* Hg<sub>2</sub>NbOF<sub>5</sub> (space group P1): HSE06 theoretical lowest direct bandgap 4.18 eV
* Na<sub>2</sub>NiTe<sub>2</sub> (space group Cmc2<sub>1</sub>): HSE06 theoretical lowest direct bandgap 1.93 eV
* RbNaTe (space group Pnma): r2SCAN+rVV10 theoretical lowest direct bandgap 2.60 eV
* cubic ZrO<sub>2</sub> (space group Fm-3m): r2SCAN+rVV10 theoretical lowest direct bandgap 4.28 eV; vs expt.: ZrO2 (monoclinic, P21/c): smallest direct gap = 5.3 eV (electron energy loss spectroscopy)
* NaReO<sub>4</sub> (space group I4<sub>1</sub>/amd): r2SCAN theoretical lowest direct bandgap 4.53 eV
* Li<sub>2</sub>MgGeS<sub>4</sub> (space group I-4): r2SCAN theoretical lowest direct bandgap 3.41 eV
* Na<sub>3</sub>ScBr<sub>6</sub> (space group C2): HSE06 theoretical lowest direct bandgap 4.72 eV
* W<sub>2</sub>O<sub>5</sub>Cl<sub>2</sub> (space group C2/m): HSE06 theoretical lowest direct bandgap 2.63 eV
* GaSn<sub>2</sub>Br<sub>5</sub> (space group P2<sub>1</sub>/c): HSE06 theoretical lowest direct bandgap 2.55 eV
* AgScSe<sub>2</sub> (space group R3m): r2SCAN+rVV10 theoretical lowest direct bandgap 1.77 eV
* Ge<sub>4</sub>Te<sub>3</sub>I<sub>2</sub> (space group Cm): HSE06 theoretical lowest direct bandgap 1.28 eV
* AgHgNO3 (space group P21/m): HSE06+D3 theoretical lowest direct bandgap 2.56 eV, mass density 6.35 g/cm^3, ΔE vs. competing phases 117 meV atom⁻¹
* Tl<sub>2</sub>MoO<sub>4</sub> (space group P2<sub>1</sub>2<sub>1</sub>2<sub>1</sub>): r2SCAN+rVV10 theoretical lowest direct bandgap 3.41 eV
* ZrNF (space group R-3m): r2SCAN theoretical lowest direct bandgap 2.44 eV
* SrBeO2 (space group R-3c): r2SCAN theoretical lowest direct bandgap 4.63 eV
* NaInSnO<sub>4</sub> (space group Pnma): r2SCAN theoretical lowest direct bandgap 1.87 eV